DFT results

La2MoO6 [I-42m]
functional: PBEsol
calculated E<sub>gap</sub>: 3.56 eV
measured: band gap = 3.65 eV (powder, absorption edge from reflection spectrum)

Al<sub>8</sub>PAs<sub>6</sub>Sb [Pmm2]
functional: PET-OMAD-S (machine-learned potential)
E<sub>form</sub>: -0.39 eV/atom

Ta3C2 [P63/mmc]
functional: PBEsol
V/N: 13.1 Å^3/atom

SnGeS<sub>4</sub> [I-4]
functional: PBE0@PBE
calculated E<sub>gap</sub>: 3.74 eV

GaAlAs<sub>2</sub> [Cm], +1% (001) biaxial strain
functional: PET-OMat-S (machine-learned potential)
ΔE vs. the undeformed cell: 1.845 meV atom⁻¹
⟨σ<sub>∥</sub>⟩ (tension positive): 1.223 GPa

HfWZr2Si4 [Pm], on the lattice of HfWTi2Si4
functional: LDA
electronic density of states near the Fermi level (within about 0.2 eV): 0.448 states/eV per atom

SrCa<sub>6</sub>Pb [P4/mmm]
functional: SevenNet-0 (machine-learned potential)
E<sub>form</sub>: -0.15 eV/atom

SnSi5C6 [P3m1]
functional: LAK
remark: doubtful: it includes the strain energy of another functional's geometry
E<sub>form</sub>: 0.00 eV/atom

BaPb<sub>2</sub>Ti<sub>3</sub>O<sub>9</sub> [Cmmm]
functional: MACE-MPA-0 (machine-learned potential)
V/N: 12.8 Å^3/atom

Gd<sub>4</sub>N<sub>2</sub>Se<sub>3</sub> [Pnnm]
functional: PBE+U
calculated band gap on the k-point mesh, which may exceed the true gap (0 if below 0.1 eV): 1.03 eV

Ga<sub>2</sub>InN<sub>3</sub> [R3], uniaxial [0001] strain of +0.8%
functional: PBEsol
calculated minimum direct energy gap: 0.768 eV

Al<sub>6</sub>N<sub>5</sub>P [P3m1], -2% (0001) biaxial strain
functional: RPBE
calculated E<sub>gap</sub>: 0.00 eV

2H-SiC [P6<sub>3</sub>mc], +1.5% biaxial strain in (0001), no Poisson relaxation
functional: PBE0
calculated E<sub>gap</sub>: 4.06 eV
measured: unstrained SiC (2H, P63mc): band gap = 3.2 eV

GaSe [P-6m2]
functional: PBE+D3(BJ)
ρ: 5.050 g/cm3
⟨d<sub>NN</sub>⟩: 2.459 Å
lattice parameter along the a axis: 3.773 Å
lattice constant c: 15.87 Å
shortest Ga nearest-neighbor distance: 2.443 Å
measured: a = 3.749, c = 15.907 Å (epsilon-GaSe, hexagonal layered, powder X-ray diffraction); GaSe (phase not stated): density = 5.03 g/cm³ (298 K)

alpha-quartz SiO<sub>2</sub> [P3<sub>2</sub>21], +3% strain along [0001], no Poisson relaxation
functional: PBE
m<sub>e</sub>*: 0.51 m_0
measured: SiO2 (amorphous): electron mass = 0.5 m_e (film, tunnelling effective mass, thermally grown thin oxide, Fowler-Nordheim tunnelling)

SnGe<sub>3</sub>Se<sub>4</sub> [Pm], shear strain of +2.25% between the [010] and [001] directions
functional: LDA
m<sub>e</sub>*: 0.17 m_0

K2BiNbO6 [P4/mmm]
functional: SevenNet-0 (machine-learned potential)
V/N: 14.4 Å^3/atom

SrCaHfSnO6 [I-4]
functional: PBEsol
V/N: 13.0 Å^3/atom

Ca<sub>7</sub>Mn<sub>4</sub>Ga<sub>4</sub>Sn<sub>9</sub> [P4/m]
functional: PBE
magnetization M: 0.46 μB/atom

InGaSe<sub>2</sub> [R3m], +3% biaxial strain in (0001), no Poisson relaxation
functional: PET-OMat-S+D3(BJ) (machine-learned potential)
lowest Γ-point phonon frequency excluding acoustic modes (imaginary reported as negative): 40.18 cm-1

Sc<sub>2</sub>BN<sub>3</sub> [P-3m1]
functional: SevenNet-l3i5 (machine-learned potential)
lowest Γ-point phonon frequency excluding acoustic modes (imaginary reported as negative): -835.7 cm-1

MoReS6 [P4/m]
functional: PBE
V/N: 20.8 Å^3/atom

Hg6S2SeTe3 [Cm]
functional: Stillinger-Weber (force field)
bulk modulus B: 50 GPa

Fe<sub>3</sub>AlB [Pm-3m]
functional: PBE
ρ: 6.133 g/cm3
⟨d<sub>NN</sub>⟩: 2.066 Å
lattice parameter along the a axis: 3.817 Å
average distance from the Fe site to its 2 nearest neighbors: 1.908 Å

CsLuCl<sub>4</sub> [R-3m]
functional: PW91
calculated minimum direct energy gap: 4.944 eV

WTaCSi [R3m]
functional: PBEsol
V/N: 13.3 Å^3/atom

TaVO5 [P21/m]
functional: r2SCAN
direction-averaged hole mass m<sub>h</sub> (harmonic mean): 2.424 m_0

cubic GaP
functional: GW (G₀W₀@PBE)
calculated minimum direct energy gap: 2.673 eV
measured: smallest direct gap = 2.9 eV (300 K)

CrMoN<sub>2</sub> [P-3m1]
functional: MACE-MPA-0 (machine-learned potential)
elastic stiffness coefficient c<sub>44</sub>: 196.8 GPa
Hill-averaged Poisson ratio: 0.298
longitudinal sound speed in the polycrystalline material: 9.188 km s⁻¹
aggregate shear-wave velocity V<sub>S</sub>: 4.926 km s⁻¹
θ<sub>D</sub>^el: 780.0 K

HgSn<sub>3</sub>S<sub>4</sub> [R-3m]
functional: r2SCAN
V/N: 23.5 Å^3/atom

Pt [Fm-3m]
functional: PBEsol
remark: doubtful
bulk modulus B: 284 GPa
measured: bulk modulus = 276 GPa (fcc, 298 K, annealed)

MgZnO<sub>2</sub> [Cm]
functional: rigid-ion Morse (force field)
E<sub>rel</sub> (reference: Cm ordering, 56% unlike pairs): 0.913 meV atom⁻¹